Within GGA-PBEsol, YNiAl4Sn2 (R-3m, No. 166) is found to have a volume of 20.6 Å³/atom.
Within LDA, Mg2CdO3 (P2/m, No. 10) is found to have a volume of 10.4 Å³/atom.
ScZr4TiGe4 (P4/m) was studied in HISS+SOC, where its volume equals 18.7 Å³/atom.
Within r²SCAN, Mg7P3 (P63mc, No. 186) is found to have a volume of 19.6 Å³/atom.
Within EAM (force field), CoAu3 (I4/mmm, No. 139) (remark: not the ground state) is found to have a volume of 15.5 Å³/atom.
Y3C (R-3m) was studied in SG4, where its volume equals 24.7 Å³/atom.
Within SevenNet-0+D3(BJ) (machine-learned potential), GaAl3As2P2 (Pm) (-3% uniaxial strain along [010]) is found to have a volume of 21.2 Å³/atom.
Within SG4, BaLi2SiS3Se (P1) is found to have a volume of 21.9 Å³/atom.
Os3O6Br5Cl (Fmm2, No. 42) was studied in rev-vdW-DF2, where its volume equals 20.6 Å³/atom.
Ti2Pd2SiGe (P21/m, No. 11) (under 8 GPa) was studied in GAM, where its volume equals 14.3 Å³/atom.
NbNi5 (F-43m) (at 6 GPa) was studied in TM, where its volume equals 11.3 Å³/atom.
H2Ca2O3 (P-3m1) (+1.6% uniaxial strain along [11-20]) was studied in rev-vdW-DF2, where its volume equals 12.1 Å³/atom.
C4H4GaI3N2 (P-1, No. 2) (under 2 GPa) was studied in r2SCAN+D3(BJ), where its volume equals 17.0 Å³/atom. In the lab, C4H4GaI3N2 (P-1) at ambient pressure shows a volume of 19.56 Å³/atom (123 K, diffraction).
CsLiZrF6 (P312, No. 149) (-1.5% isotropic strain within the (0001) plane) was studied in HSE06, where its volume equals 18.7 Å³/atom.
Within r²SCAN, Al6Si5 (R-3c) (at 10 GPa) is found to have a volume of 17.4 Å³/atom.
Within HSE06+D3, AsN9 (R-3, No. 148) is found to have a volume of 15.7 Å³/atom.
Within r2SCAN+rVV10, Cr2Se2ClI (Pmm2, No. 25) (+3% isotropic strain within the (001) plane) is found to have a volume of 25.1 Å³/atom.
Within MACE-MPA-0 (machine-learned potential), YScN2 (C2/m, No. 12) (-4.5% axial strain in the [010] direction) is found to have a volume of 12.8 Å³/atom.
CdHgSSe (P3m1, No. 156) was studied in GGA-PBEsol, where its volume equals 26.8 Å³/atom.
Within SOGGA, Nb11Ru (Immm, No. 71) is found to have a volume of 16.9 Å³/atom.
AuAgSn4 (Imma, No. 74) was studied in PET-OMat-S (machine-learned potential) (remark: doubtful: it relaxed to a cell whose proportions differ from the given one's by over 8%), where its volume equals 26.1 Å³/atom.
Within TM, CuCo (Pmma) is found to have a volume of 11.0 Å³/atom.
Within PET-OMat-S (machine-learned potential), In3As2Sb (P-3m1) (-2.4% uniaxial strain along [0001]) is found to have a volume of 25.3 Å³/atom.
C4H6N2O2Ge (Pmmn, No. 59) was studied in rVV10, where its volume equals 11.1 Å³/atom.
Within MACE-MPA-0 (machine-learned potential), Au3In2 (P-3m1) is found to have a volume of 22.1 Å³/atom.
SbGaS3 (R3m, No. 160) was studied in rev-vdW-DF2, where its volume equals 21.5 Å³/atom.
Within GGA-PBEsol, Ta2Ir (I4/mmm, No. 139) (-2% axial strain in the [001] direction) is found to have a volume of 16.5 Å³/atom.
AgGaTeS (I212121, No. 24) was studied in r²SCAN, where its volume equals 25.7 Å³/atom.
FePd2Ni5 (I4/mmm, No. 139) (under 6 GPa) was studied in GGA-PBEsol, where its volume equals 11.3 Å³/atom.
Within GFN1-xTB (tight binding), Pt7Pd (Fm-3m, No. 225) (+1.5% isotropic strain within the (001) plane) is found to have a volume of 17.1 Å³/atom.
W2Rh2CoAl5 (P1, No. 1) (P1 configuration) was studied in r²SCAN, where its volume equals 13.8 Å³/atom.
Hf2FeCo6 (C2/m) was studied in PET-OMat-S (machine-learned potential), where its volume equals 12.8 Å³/atom.